Calculations on Cd5Se3Te2 (R3m) (+0.75% uniaxial strain along [0001]) with DFT-HSE06 yield a lattice constant a of 4.453 Å, a lattice constant c of 55.11 Å, a density of 5.549 g/cm³, a mean distance to the nearest neighbour of 2.698 Å, a shortest distance from Se to its first shell of neighbours of 2.661 Å and a longest distance from Se to its first shell of neighbours of 2.702 Å.

With r2SCANh, we obtain for alpha-cristobalite SiO2 (P41212) (+2% biaxial strain in the (100) plane, other dimensions held) a calculated smallest direct gap of 7.051 eV. Experimentally, unstrained SiO2 (P42/mnm) has an optical gap of 8.75 eV (single crystal, 290 K, optical absorption threshold).

Calculations on MoCr7 (I4/mmm) (-1% biaxial strain in the (001) plane) with DFT-r2SCAN yield a strain normal to the (001) plane of 0.608 %.

Calculations on BeO (F-43m) (+1% biaxial strain in the (110) plane) with DFT-r2SCAN yield a calculated band gap of 7.7 eV. Measurements on unstrained BeO (P63mc) find a band gap of 10.5 eV.

Calculations on NbRh2 (Cmcm) with DFT-PBEsol yield a density of states within about 0.2 eV of the Fermi level of 0.948 states/eV per atom, a shear modulus (Hill average) of 93.84 GPa, a Young's modulus (Hill average) of 251.1 GPa, a Poisson's ratio (Hill average) of 0.338, a longitudinal speed of sound in a polycrystal of 5.836 km/s and a transverse speed of sound in a polycrystal of 2.889 km/s.

Calculations on CoSi2Al6 (P-62m) with DFT-PBEsol yield a lowest optical phonon at the zone centre (negative if imaginary) of 152.6 cm⁻¹, a resistivity from phonons at 300 K (in the basal plane) of 17.95 μΩ cm, a resistivity from phonons at 300 K (along c) of 6.536 μΩ cm, an electron-phonon coupling constant λ of 0.272 and an electrons' mean free path at 300 K of 16.15 nm.

Calculations on L12 PtNi3 (Pm-3m) with HSEsol yield a calculated band gap of 0.0 eV.

Calculations on GaPSSe3 (P1) with DFT (LDA) yield a volume of 23 Å³ per atom.

Calculations on ZrCu2Si2 (I4/mmm) with DFT-PBEsol yield a density of states within about 0.2 eV of the Fermi level of 0.253 states/eV per atom, a shear modulus (Hill average) of 75.63 GPa, a Young's modulus (Hill average) of 195.8 GPa, an elastic constant C11 of 242.4 GPa, an elastic constant C12 of 106.4 GPa and an elastic constant C13 of 117.5 GPa.

With DFT (LDA), we obtain for Zn2Si (Fm-3m) (-1% biaxial strain in the (001) plane) a density of states within about 0.2 eV of the Fermi level of 0.216 states/eV per atom, a mean Fermi velocity of 10.17 10⁵ m/s, an energy relative to the unstrained cell of 0.986 meV/atom and a mean in-plane stress, positive in tension of -0.875 GPa.

With SevenNet-l3i5 (machine-learned potential), we obtain for Ta3Nb2Rh (P4/mmm) (remark: without LO-TO splitting) a top optical phonon of 196 cm⁻¹.

Calculations on Cs2LiAlH6 (P-3m1) with PET-MAD-S 1.6 (machine-learned potential) yield an elastic constant C44 of 7.64 GPa, a highest zone-centre vibration of the computed cell of 1468 cm⁻¹, a Poisson's ratio (Hill average) of 0.229, a longitudinal speed of sound in a polycrystal of 3.234 km/s, a transverse speed of sound in a polycrystal of 1.918 km/s and an elastic Debye temperature of 249.6 K.

Calculations on Sc4Se3SCl4 (Fmm2) (+2% biaxial strain in the (001) plane) with DD-RSH-CAM yield a calculated band gap of 3.3 eV.

With optPBE-vdW, we obtain for W5Mo4 (I4/mmm) (at 10 GPa) a volume of 16 Å³ per atom.

With AK13, we obtain for AlB2N3 (Cm) (+2% biaxial strain in the (001) plane, other dimensions held) a calculated smallest direct gap of 4.110 eV.

With r2SCAN+D4, we obtain for InGaAlP3 (C2221) (on the lattice of InGaAlAs3) a calculated band gap of 1.4 eV.